{"formula": "SnGe2SiO8", "sg": "Cmm2", "case": "-2% biaxial strain in the (001) plane", "xc": "rigid-ion Morse (force field)", "mean atomic volume [A^3/atom]": 9.5}
{"formula": "GaIn2P2As", "sg": "P3m1", "xc": "MACE-MPA-0 (machine-learned potential)", "mean atomic volume [A^3/atom]": 25.7}
{"formula": "Ni7AuIn4", "sg": "P-6m2", "case": "at 8 GPa", "xc": "PBEsol", "mean atomic volume [A^3/atom]": 13.6}
{"formula": "SrLuCuS3", "sg": "Cmcm", "case": "+1.5% biaxial strain in the (001) plane", "xc": "PET-OMAD-S (machine-learned potential)", "mean atomic volume [A^3/atom]": 20.8, "experiment": "unstrained SrLuCuS3 (Cmcm): volume = 21.15 Å³/atom (298 K, diffraction)"}
{"formula": "Ta3S4", "sg": "C2/m", "case": "+2% uniaxial strain along [100]", "xc": "PET-OMat-S (machine-learned potential)", "mean atomic volume [A^3/atom]": 17.7}
{"formula": "BiAlPAs", "sg": "Pmm2", "xc": "PBEsol", "mean atomic volume [A^3/atom]": 27.1}
{"formula": "BaSrHfZrO6", "sg": "F-43m", "xc": "MACE-MPA-0 (machine-learned potential)", "mean atomic volume [A^3/atom]": 14.8}
{"formula": "zirconium orthogermanate (ZrGeO4)", "sg": "I-4m2", "case": "at 2 GPa", "xc": "PET-OMat-S (machine-learned potential)", "mean atomic volume [A^3/atom]": 12.7, "experiment": "ZrGeO4 (I41/a) at ambient pressure: volume = 10.41 Å³/atom (diffraction)"}
{"formula": "fluorite silicon(IV) oxide", "xc": "LDA", "mean atomic volume [A^3/atom]": 7.7, "experiment": "SiO2 (P3221): volume = 12.57 Å³/atom (diffraction)"}
{"formula": "sodium iridate (Na2IrO3)", "sg": "C2/m", "case": "uniaxially strained by +1.5% along [100]", "xc": "PBE", "mean atomic volume [A^3/atom]": 11.8}
{"formula": "cubic rubidium germanium triiodide", "xc": "WC", "mean atomic volume [A^3/atom]": 40.3, "experiment": "volume = 43.07 Å³/atom (diffraction)"}
{"formula": "Si2CGe", "sg": "P3m1", "case": "uniaxially strained by -3.6% along [0001]", "xc": "LDA", "mean atomic volume [A^3/atom]": 14.3}
{"formula": "Ga3AlB2N6", "sg": "Cm", "xc": "MACE-MPA-0 (machine-learned potential)", "mean atomic volume [A^3/atom]": 9.5}
{"formula": "GeSi2", "sg": "Imm2", "case": "+0.8% biaxial strain in the (001) plane", "xc": "GFN1-xTB (tight binding)", "mean atomic volume [A^3/atom]": 22.9}
{"formula": "Mg4Mn6O13", "sg": "I-43m", "xc": "PBE+U", "mean atomic volume [A^3/atom]": 14.4}
{"formula": "alpha-germanium(II) telluride", "case": "-1% (11-20) biaxial strain", "xc": "SevenNet-0 (machine-learned potential)", "mean atomic volume [A^3/atom]": 28.0, "experiment": "unstrained GeTe (Fm-3m): volume = 26.81 Å³/atom (diffraction)"}
{"formula": "CuSnO2", "sg": "P4mm", "case": "uniaxially strained by -3% along [100]", "xc": "PBE+D3(BJ)", "mean atomic volume [A^3/atom]": 15.0}
{"formula": "NiPt", "sg": "P2", "case": "+0.8% uniaxial strain along [001]", "xc": "MACE-MPA-0 (machine-learned potential)", "mean atomic volume [A^3/atom]": 13.6}
{"formula": "manganous sulfide (MnS)", "sg": "I-4m2", "xc": "PET-OMat-S (machine-learned potential)", "remark": "doubtful", "mean atomic volume [A^3/atom]": 22.6, "experiment": "MnS (F-43m): volume = 21.95 Å³/atom (diffraction)"}
{"formula": "ThCu2Si2", "sg": "I4/mmm", "xc": "PBEsol", "mean atomic volume [A^3/atom]": 16.2}
{"formula": "Ga2Se3", "sg": "P6122", "case": "at 6 GPa", "xc": "PET-OMat-S (machine-learned potential)", "mean atomic volume [A^3/atom]": 22.7, "experiment": "Ga2Se3 (Cc) at ambient pressure: volume = 24.56 Å³/atom (diffraction)"}
{"formula": "KLaHfSnO6", "sg": "P4mm", "case": "+2.4% (001) biaxial strain", "xc": "MACE-MPA-0 (machine-learned potential)", "mean atomic volume [A^3/atom]": 14.4}
{"formula": "MgZn6O7", "sg": "C2/m", "xc": "MACE-MPA-0+D3(BJ) (machine-learned potential)", "mean atomic volume [A^3/atom]": 9.9}
{"formula": "PbGeCSe", "sg": "P3m1", "xc": "rev-vdW-DF2", "mean atomic volume [A^3/atom]": 20.0}